First-principles data

3C-SiC [F-43m] was studied in GW (G0W0@PBE), where its theoretical E$_{gap}$ equals 2.22 eV. In experiments on it, the band gap is 2.2 eV (3C, bulk).
Within HSE06@PBE, MgCd$_{3}$Se$_{2}$Te$_{2}$ [No. 6] is found to have a theoretical E$_{gap}$ of 1.27 eV.
Within GGA-PBE, ZrWSi$_{4}$ [No. 22] is found to have a theoretical E$_{gap}$ of 0.00 eV.
A freestanding sheet of HfSnS$_{4}$ was studied in SCAN, where its theoretical E$_{gap}$ equals 0.62 eV.
The (11$\bar{2}$0) face of hcp Ni (7.5 Å film) was studied in GGA-PBE, where its theoretical E$_{gap}$ equals 0.00 eV. In the lab, bulk Ni (phase not stated) shows a band gap of 0 eV (a metal, no gap).
Zr$_{3}$Ga$_{2}$ [No. 127] was studied in GGA-PBEsol, where its theoretical E$_{gap}$ equals 0.00 eV.
A freestanding sheet of MnPtSe$_{2}$S$_{2}$ was studied in GGA-PBE, where its theoretical E$_{gap}$ equals 0.43 eV.
Within LDA, a freestanding sheet of ordered GaTe$_{0.5}$Se$_{0.5}$ [No. 164] (3 layers) is found to have a theoretical E$_{gap}$ of 0.58 eV. As measured, GaTe0.5Se0.5 (alloy, monoclinic, C2/m) has a band gap of 1.8 eV (nanostructure, photoluminescence).
TaMoSe$_{4}$ [No. 8] was studied in rVV10, where its theoretical E$_{gap}$ equals 0.00 eV.
A (110) surface slab of BaS (about 11 Å thick, with Pb for the outermost Ba) was studied in HSE06@PBE, where its theoretical E$_{gap}$ equals 1.29 eV.
A freestanding sheet of ordered HfS$_{0.75}$Se$_{1.25}$ [No. 8] (2 layers) was studied in HSE06@PBE, where its theoretical E$_{gap}$ equals 1.38 eV.
Y3In3AlGaN8 [Cm] was studied in LDA, where its theoretical E$_{gap}$ equals 1.19 eV.
Within GGA-PBE, the (0001) surface of 4H-Au [P63/mmc] (16.7 Å film) is found to have a theoretical E$_{gap}$ of 0.00 eV. In the lab, bulk Au (Fm-3m) shows a band gap of 0 eV (a metal, no gap).
Within GGA-PBE, the (100) face of BaSrTiO$_{4}$ [No. 107] (5.9 Å film) is found to have a theoretical E$_{gap}$ of 1.80 eV.
Hf$_{2}$TiGeO$_{8}$ [No. 3] was studied in HSE, where its theoretical E$_{gap}$ equals 4.72 eV.
Within GGA-PBEsol, the (001) face of NaSb [No. 14] (11.2 Å film) is found to have a theoretical E$_{gap}$ of 0.79 eV. Measurements on bulk NaSb (P21/c) find a band gap of 0.82 eV.
Within HSE, a (11$\bar{2}$0) surface slab of GaSb (about 8 Å thick, with P for the outermost Sb) is found to have a theoretical E$_{gap}$ of 1.93 eV.
Within r²SCAN, Na2LiN3O6 [Imm2] is found to have a theoretical E$_{gap}$ of 2.64 eV.
Within LDA, the (111) face of AuCu3-type LuGa$_{3}$ (4.8 Å film) is found to have a theoretical E$_{gap}$ of 0.00 eV. In the lab, bulk LuGa3 (Pm-3m) shows a band gap of 0 eV (a metal, no gap).
ordered SnSe$_{0.5}$S$_{1.5}$ [No. 164] was studied in HSE, where its theoretical E$_{gap}$ equals 1.98 eV.
SiGe2N4 [Imma] was studied in r²SCAN0, where its theoretical E$_{gap}$ equals 4.67 eV.
Within HSE06@PBE, cubic BP is found to have a theoretical E$_{gap}$ of 1.99 eV. Experiment gives BP (F-43m) a band gap of 2.0 eV (adamantine, 300 K).
β-PbO [No. 57] was studied in HSE06@PBE, where its theoretical E$_{gap}$ equals 2.99 eV. In the lab, it shows a band gap of 2.7 eV (at an unstated temperature).
A (001) surface slab of SrSi$_{2}$ (about 8 Å thick, with Pb for the outermost Si) was studied in LDA, where its theoretical E$_{gap}$ equals 0.00 eV.
The (11$\bar{2}$0) face of ordered AlP$_{0.5}$As$_{0.5}$ [No. 160] (13.9 Å film) was studied in HSE, where its theoretical E$_{gap}$ equals 1.60 eV.
The (100) face of Bi$_{2}$Se$_{3}$ [No. 62] (5.8 Å film) was studied in GGA-PBE, where its theoretical E$_{gap}$ equals 1.00 eV. In experiments on bulk Bi2Se3 (rhombohedral alpha, R-3m), the band gap is 0.35 eV.
α-LiGaO$_{2}$ was studied in PBE0@PBE, where its theoretical E$_{gap}$ equals 6.15 eV. In experiments on LiGaO2 (Pna21), the band gap is 5.2 eV.
Within HSE06@PBE, wurtzite AlP [P63mc] is found to have a theoretical E$_{gap}$ of 2.69 eV. In the lab, AlP (F-43m) shows a band gap of 2.45 eV (300 K, indirect).
Within HSE06@PBE, the (010) face of monoclinic NaOH (15.2 Å film) is found to have a theoretical E$_{gap}$ of 4.14 eV.
Within HSE, the (010) face of marcasite-type RuAs$_{2}$ [No. 58] (9.3 Å film) (remark: doubtful: the step to a band edge, which was taken from another method's bands, may not hold here) is found to have a theoretical E$_{gap}$ of 0.22 eV. Experiment gives bulk RuAs2 (Pnnm) an optical gap of 0.8 eV (powder, 295 K, approximate, diffuse reflectance).
The (001) face of MnSe [No. 225] (10.5 Å film) was studied in GGA-PBE (remark: not the ground state), where its theoretical E$_{gap}$ equals 0.00 eV. In experiments on bulk MnSe (NaCl type, Fm-3m), the band gap is 2.5 eV.
Within HSE06@PBE, the (010) face of Cd$_{2}$HgSTe$_{2}$ [No. 44] (6.7 Å film) is found to have a theoretical E$_{gap}$ of 1.47 eV.